Computed values

crystal	symmetry	case	method	remark	result	experiment
NaLi2MoF6	R-3	-	BLYP	doubtful: differences from other cells or methods may come from unequal k-meshes, smearings or other settings	maximum site-projected spin moment 1.699 Bohr magnetons	-
SnGa4S7	Pc	-	r2SCAN meta-GGA	-	V/N 23.4 Å^3/atom	volume = 22.91 Å³/atom (293 K, diffraction)
Ca2AgAuAs2	Amm2	-	MS1	doubtful: it includes the strain energy of another functional's geometry	formation energy per atom -0.88 eV per atom	-
MnFePtNi5	Amm2	uniaxial strain ε = +3% along [100]	r2SCAN meta-GGA	-	N(E) within ~0.2 eV of EF 0.459 states/eV per atom; spin polarisation of the electronic states near the Fermi level -38.00 %; maximum site-projected spin moment 3.698 Bohr magnetons	-
Rb2AuNiF6	Fm-3m	-	LAK	-	total magnetic moment per atom 0.10 Bohr magnetons per atom	-
Cs2Ag2HfSe4	C222	-	DD-PBE0	-	calculated smallest valence-to-conduction band gap at the same k-point 3.548 eV	-
CuSn2Te3	Immm	+3.6% uniaxial strain along [100], other dimensions held	DFT-LDA	-	N(E) within ~0.2 eV of EF 0.452 states/eV per atom	-
La2Li3AlGe4	P-4m2	-	SCAN+rVV10	-	N(E) within ~0.2 eV of EF 0.091 states/eV per atom	-
Ir2RhS8	P-1	-	rMS-RPBEl	doubtful: it includes the strain energy of another functional's geometry	formation energy per atom -0.18 eV per atom	-
ZrNbTa2Ge2	P4mm	-	PET-OMat-S (machine-learned potential)	-	C44 61.73 GPa; Poisson's ratio (Hill) 0.373	-
Ruddlesden–Popper Sr3V2O7	-	under 4.5 GPa pressure	WC	-	total magnetic moment per atom 0.02 Bohr magnetons per atom	-
CO2	P42/mnm	under 1 GPa pressure	rVV10	-	V/N 12.9 Å^3/atom	CO2 (Pa-3) at ambient pressure: volume = 14.82 Å³/atom (150 K, diffraction)
Co3Pd5	P4/mmm	-1.5% biaxial strain parallel to (001)	HSE06 hybrid DFT	-	N(E) within ~0.2 eV of EF 0.416 states/eV per atom; spin polarisation of the electronic states near the Fermi level -46.83 %; maximum site-projected spin moment 2.414 Bohr magnetons	-
ordered Sn0.5Ge0.25Si0.25O2	I-4	-	SevenNet-0 (machine-learned potential)	-	C44 25.50 GPa; Poisson's ratio (Hill) 0.389; polycrystalline longitudinal elastic wave velocity vl 6.205 km/s; shear sound speed (polycrystalline) 2.647 km/s; Debye temperature from elastic constants 407.1 K	-
ScAlTa2O8	I-4	-	r2SCAN meta-GGA	doubtful	electron band mass 1.42 m0	-
SrMnSeO6	P312	with the lattice vectors of SrMnSO6	ωB97X	-	maximum site-projected spin moment 2.803 Bohr magnetons	-